Computed values

| Formula | Space group | System | Theory | Remark | ω_max(Γ) [cm^-1] | expt. |
|---|---|---|---|---|---|---|
| CoMn | Pmma | - | HSE06 hybrid DFT | without LO-TO splitting | 324 | - |
| delafossite CuGaO2 | R-3m | - | r²SCAN+D3(BJ)-ATM | without LO-TO splitting | 732 | highest zone-centre phonon 729 cm⁻¹ (rhombohedral delafossite, Raman spectroscopy) |
| CrV3Ta2 | R-3m | fixed Zr2V3Cr cell | DFT (PBEsol) | without LO-TO splitting | 340 | - |
| wurtzite GaAs | P63mc | sheared by +2.25% between the [0001] and [11-20] axes | r2SCAN meta-GGA | without LO-TO splitting | 266 | GaAs (P63mc): highest zone-centre phonon 267 cm⁻¹ (nanostructure, Raman scattering at room temperature) |
| GaScN2 | P3m1 | uniaxially strained by -3% along [1-100] | DFT (PBEsol) | without LO-TO splitting | 628 | - |
| Fe2CrCSn | P4/mmm | uniaxially strained by -3% along [001] | PET-OMat-S (machine-learned potential) | without LO-TO splitting | 728 | - |
| TeS2 | R-3m | biaxially strained by -2% in the (0001) plane | DFT-LDA | without LO-TO splitting | 312 | - |
| Cs2ScAlTe4 | C2 | - | SOGGA11 | doubtful: it relaxed to a cell whose proportions differ from the given one's by over 8%; without LO-TO splitting | 330 | - |
| Mg2BaO3 | Immm | - | DFT (PBEsol) | without LO-TO splitting | 518 | - |
| Co4Ag3Si4 | I-43m | - | DFT (PBEsol) | without LO-TO splitting | 539 | - |
| BiSb | R3m | - | SevenNet-0 (machine-learned potential) | without LO-TO splitting | 96 | - |
| Zr3HfCN3 | Pm-3m | - | PET-OMAD-S (machine-learned potential) | without LO-TO splitting | 560 | - |
| Mg2Pt2La | P4/mmm | - | vdW-DF3-opt2 | without LO-TO splitting | 342 | - |
| AlGa3PAs3 | R3m | - | HSE06 hybrid DFT | without LO-TO splitting | 387 | - |
| CaYPS | R3m | - | DFT (PBEsol) | without LO-TO splitting | 297 | - |
| AlCuPdRh | F-43m | under an applied pressure of 12 GPa | HSE06 hybrid DFT | without LO-TO splitting | 312 | - |
| WTaSe2Te2 | P3m1 | biaxially strained by +1% in the (0001) plane | r²SCAN+rVV10 | without LO-TO splitting | 269 | - |
| Y4Te3S4 | C2/m | sheared by +2.4% between the [100] and [010] axes | DFT (PBEsol) | without LO-TO splitting | 322 | - |
| Pt3Zr3Ge2C | I-4m2 | - | PET-OMAD-S (machine-learned potential) | without LO-TO splitting | 253 | - |
| AgAu2Cu2 | C2/c | biaxially strained by +1.5% in the (001) plane | r2SCAN meta-GGA | without LO-TO splitting | 205 | - |
| Cu2HgPbS4 | I-42m | -1% biaxial strain in the (001) plane | DFT (PBEsol) | without LO-TO splitting | 293 | - |
| RuLaBa2O6 | R-3 | biaxially strained by -1.5% in the (0001) plane | HSE06 hybrid DFT | not the ground state; without LO-TO splitting | 776 | - |
| InSbSe3 | Cmc21 | uniaxially strained by +3% along [100] | rVV10 | without LO-TO splitting | 199 | - |
| HgZn4Te5 | R3m | - | r2SCAN meta-GGA | without LO-TO splitting | 195 | - |